Compound & Symmetry & Case & Method & Result & experiment \\
\hline
CsPbSiO$_{3}$F & No. 187 & - & GW (G₀W₀@HSE06) & calculated E$_{g}$^dir 5.875 eV & - \\
HgBe$_{2}$Te$_{3}$ & No. 44 & - & LDA & calculated E$_{g}$^dir 1.386 eV & - \\
Ag$_{2}$MgSiO$_{4}$ & No. 82 & at 2 GPa & TASK & calculated E$_{g}$^dir 2.309 eV & - \\
BaSrAgBi & No. 216 & - & r²SCAN & calculated E$_{g}$^dir 0.755 eV & - \\
BiO2 & C2/c & - & HSE06 & calculated E$_{g}$^dir 2.352 eV & optical gap = 2.0 eV (at an unstated temperature) \\
Ga$_{3}$AlBP$_{5}$ & No. 160 & - & HSE06 & calculated E$_{g}$^dir 1.508 eV; hole effective mass (harmonic mean over directions) 0.263 m₀ & - \\
CsCoC$_{4}$O$_{4}$ & No. 82 & (001) in-plane biaxial strain of -0.5% & HSE06 & calculated E$_{g}$^dir 5.206 eV & - \\
PdPtSe$_{2}$O$_{6}$ & No. 2 & -3% strain along the [001] axis, no transverse cell relaxation & B1WC & calculated E$_{g}$^dir 2.630 eV & - \\
C16H28AgN2O2 & C2/c & - & CAM-B3LYP & calculated E$_{g}$^dir 1.788 eV & - \\
BaGe$_{3}$O$_{4}$ & No. 190 & under biaxial strain of +2.4% in the (10-10) plane, other dimensions fixed & WC & calculated E$_{g}$^dir 2.140 eV & - \\
C$_{4}$H$_{12}$I$_{4}$N$_{2}$ & No. 2 & - & HSE06+D3 & calculated E$_{g}$^dir 2.912 eV; hole effective mass (harmonic mean over directions) 1.353 m₀ & - \\
Mg2CdZnO4 & P3m1 & - & PBEsol+D4 & calculated E$_{g}$^dir 0.788 eV & - \\